Crystal & Space group & Case & measured & Functional & Remark & Result \\
\hline
orthorhombic ZrHfSiO6 & No. 17 & ordering with P2221 symmetry, 0% of pairs unlike & - & MACE-MPA-0 (machine-learned potential) & - & relative energy E_rel (reference: P2 ordering) 1.388 meV per atom \\
monoclinic In2GaP3 & No. 8 & - & - & GGA-PBE & - & aggregate compressional wave velocity VP 5.006 km/s; polycrystalline transverse sound velocity 2.832 km/s; θD from the mean sound velocity 322.9 K \\
ZrWO5 & I4mm & - & - & r²SCAN & doubtful & hole effective mass mh* harmonically averaged over directions 1.580 m₀ \\
V2W3N5 & P-6m2 & -1.2% uniaxial strain along [0001] & - & PET-MAD-S 1.6 (machine-learned potential) & - & strain energy Es 2.761 meV per atom; uniaxial stress (tension positive) -7.578 GPa \\
TiMoN2 & P-6m2 & - & - & GGA-PBEsol & - & density of states within about 0.4 eV of the Fermi energy 0.469 states/eV per atom; DOS spin polarization near EF 2.75 %; maximum local spin moment 0.455 μB \\
GeBiSbSe4 & R3m & - & - & rev-vdW-DF2 & - & enthalpy of formation -0.30 eV/atom \\
Ge4SSe3 & Pm & -1% biaxial strain in the (001) plane & GeS0.25Se0.75 (alloy, Pnma): band gap = 1.27 eV (nanostructure, diffuse reflectance) & LDA & - & calculated E_gap 0.51 eV \\
tetragonal InBiGe2P4 & No. 82 & - & - & PET-OMat-S (machine-learned potential) & without LO-TO splitting & highest-frequency Γ mode without LO–TO splitting 324 cm^-1 \\
MoRh & R-3m & +1% biaxial strain in the (0001) plane & - & GGA-PBEsol & - & lattice strain perpendicular to the (0001) planes -0.542 % \\
W2S3Se & P3m1 & - & - & PBE+D3(BJ) & - & mean atomic volume 18.0 A^3/atom \\
rhombohedral MgSeO & No. 146 & - & - & r²SCAN & - & calculated E_gap 1.72 eV \\
orthorhombic KCrVO5 & No. 31 & - & - & PBE+U & - & maximum local spin moment 2.060 μB \\
AlN & - & sheet & - & PBE0@PBE & - & ionization energy 6.62 eV \\
Si3CGe2 & P3m1 & +0.75% biaxial strain in the (0001) plane & - & GGA-PBEsol & - & a 3.670 Å; unit-cell edge length c 9.086 Å; mass density 3.785 g/cm3; average nearest-neighbour interatomic distance 2.158 Å; shortest C nearest-neighbour distance 1.904 Å; distance from carbon to the furthest atom in its first coordination sphere 1.904 Å \\
monoclinic HfNiSi4 & No. 13 & - & - & r²SCAN & - & density of states within about 0.4 eV of the Fermi energy 0.282 states/eV per atom \\
orthorhombic AgNbO3 & No. 63 & -0.5% axial strain in the [001] direction & unstrained AgNbO3 (Pbcm): volume = 12.15 Å³/atom (292 K, diffraction) & PET-OMAD-S (machine-learned potential) & - & mean atomic volume 11.9 A^3/atom \\
CdMg2Bi2 & P-3m1 & - & - & PET-OMat-S (machine-learned potential) & - & elastic tensor component C44 11.52 GPa; ν (Hill average) 0.435; aggregate compressional wave velocity VP 2.625 km/s; polycrystalline transverse sound velocity 0.891 km/s; θD from the mean sound velocity 97.47 K \\
cubic Dy2IrNi & No. 225 & +1% axial strain in the [001] direction & - & r²SCAN & - & calculated E_gap 0.00 eV \\
MnBiSbTe4 & - & sheet, biaxial strain ε∥ = +2.4% & - & HSE & - & maximum local spin moment 4.473 μB \\
trigonal ZrMoN2 & No. 164 & - & - & GGA-PBEsol & - & a 2.938 Å; unit-cell edge length c 5.808 Å; mass density 8.228 g/cm3; average nearest-neighbour interatomic distance 2.207 Å \\
TiTaN2 & P4/mmm & +3% biaxial strain in the (001) plane, other dimensions held & - & AM05 & - & calculated E_gap 0.00 eV \\
W6PtCo & Pm-3 & - & - & revPBE & doubtful: it includes the strain energy of another functional's geometry & enthalpy of formation 0.13 eV/atom \\
monoclinic YScIn2N4 & No. 8 & sheared by +3% between the [001] and [010] axes & - & HSE & - & calculated E_gap 2.12 eV \\
tetragonal Sr2TiSnO6 & No. 123 & - & - & vdW-DF-cx & - & mean atomic volume 12.8 A^3/atom \\
vacancy-ordered double perovskite Cs2SnCl6 & - & - & optical gap = 4.89 eV (powder, diffuse reflectance) & GGA-PBE & - & calculated E_gap 2.67 eV \\
tetragonal YSc2InN4 & No. 123 & - & - & LDA & - & elastic tensor component C44 126.1 GPa; ν (Hill average) 0.234; aggregate compressional wave velocity VP 7.933 km/s; polycrystalline transverse sound velocity 4.674 km/s; θD from the mean sound velocity 671.3 K \\
tetragonal Li2FeCoP2 & No. 115 & biaxial ε∥ = -1%, (001) plane & - & CHGNet 0.3.0 (machine-learned potential) & - & mean atomic volume 12.8 A^3/atom \\
rhombohedral AgTaO3 & No. 167 & - & AgTaO3 (perovskite type): density = 9.244 g/cm³ (X-ray cell volume) & LDA & - & mass density 9.588 g/cm3; average nearest-neighbour interatomic distance 2.046 Å; a 5.421 Å; unit-cell edge length c 13.75 Å; ⟨dNN⟩ (Ag site, 3-fold coordination) 2.302 Å \\
rhombohedral ordered In0.5Al0.5As0.5Sb0.5 & No. 160 & -1.5% axial strain in the [0001] direction & - & PBE+D3(BJ) & - & strain energy Es 1.860 meV per atom; uniaxial stress (tension positive) -1.359 GPa \\
monoclinic Ta2WTiO8 & No. 6 & - & - & GGA-PBE & - & density of states within about 0.4 eV of the Fermi energy 0.479 states/eV per atom \\
tetragonal BaCdAsF & No. 129 & - & - & GGA-PBEsol & without LO-TO splitting & highest-frequency Γ mode without LO–TO splitting 250 cm^-1 \\
tetragonal ordered Cd0.5Hg0.5Se & No. 115 & - & - & PET-MAD-S 1.6 (machine-learned potential) & - & VRH shear modulus G 13.71 GPa; VRH-averaged elastic modulus E 37.48 GPa; elastic tensor component C11 69.68 GPa; elastic tensor component C12 29.65 GPa; elastic tensor component C13 41.98 GPa; elastic tensor component C33 56.44 GPa \\